crystal & space group & case & expt. & theory & remark & result \\
\hline
CdZnSeTe & P3m1 & - & - & GW (G₀W₀@PBE) & - & calculated E$_{gap}$ 1.31 eV \\
α-Ti & P6$_{3}$/mmc & +0.5% uniaxial strain along [1-100] & - & PBE & without LO-TO splitting & highest optical phonon frequency at Γ 179 1/cm \\
HfZrTi$_{2}$O$_{8}$ & C222 & +4.5% biaxial strain in the (001) plane, other dimensions held & - & PBE & doubtful & hole effective mass m$_{h}$* harmonically averaged over directions 3.784 m0 \\
CdMn3Se4 & P3m1 & - & - & r2SCAN & - & calculated E$_{gap}$ 0.85 eV \\
Co2PtNiSi4 & Pm & - & - & PBE & - & near-Fermi-level density of states (DOS, window half-width ≈ 0.2 eV) 0.235 states/eV per atom \\
Ti$_{8}$Al$_{4}$CN$_{3}$ & P-3m1 & +0.75% biaxial strain in the (10-10) plane & - & PBE & - & volume 13.6 Å^3/atom \\
AgAl$_{3}$ & Cmmm & +1.6% uniaxial strain along [010] & - & PET-OMAD-S (machine-learned potential) & - & volume 16.4 Å^3/atom \\
HfSiO$_{4}$ & Cmmm & - & HfSiO4 (I41/amd): volume = 10.73 Å³/atom (diffraction) & PET-OMat-S (machine-learned potential) & - & volume 10.3 Å^3/atom \\